Simulation summary

1. cubic CaZrCl6 (space group Fm-3m, cubic): PET-MAD-S 1.6 (machine-learned potential) volume 35.3 Å³ per atom
2. rhombohedral Hf2Pt3Al (space group R-3m, rhombohedral): r2SCAN volume 16.8 Å³ per atom
3. inverse Heusler Fe2NiGa: r2SCAN volume 11.7 Å³ per atom [lab value: Fe2NiGa (Fm-3m): volume = 12.07 Å³/atom (diffraction)]
4. cubic FeNi2Ge (space group Fm-3m, cubic): r2SCAN volume 11.7 Å³ per atom
5. rhombohedral Cs3TlF4 (space group R3m, rhombohedral), +2% (0001) biaxial strain: HSE06 volume 27.9 Å³ per atom
6. monoclinic Nb4CN3 (space group P2/m, monoclinic): r2SCAN volume 10.8 Å³ per atom
7. black orthorhombic cesium lead iodide: r2SCAN volume 46.6 Å³ per atom [lab value: volume = 47.46 Å³/atom (295 K, diffraction)]
8. tetragonal BeCu2PbSe4 (space group I-42m, tetragonal): r2SCAN volume 22.3 Å³ per atom
9. hexagonal Hf2Zr3NbN6 (space group P-62m, hexagonal): TM volume 11.6 Å³ per atom
10. AlZn3GaSe6 (space group R3m): BEEF-vdW volume 24.2 Å³ per atom
11. hexagonal CrGe2 (space group P6222, hexagonal): LDA volume 13.2 Å³ per atom
12. trigonal VWCN (space group P3m1, trigonal): PBEsol volume 9.4 Å³ per atom
13. Nb2Al (space group P63/mmc): MS0 volume 17.0 Å³ per atom
14. GaAsTe2 (space group R-3m): PBEsol volume 25.3 Å³ per atom
15. stannite-type Cu2ZnSiTe4: SOGGA volume 25.7 Å³ per atom
16. Sr2ZnO3 (space group Immm): rigid-ion Morse (force field) volume 14.4 Å³ per atom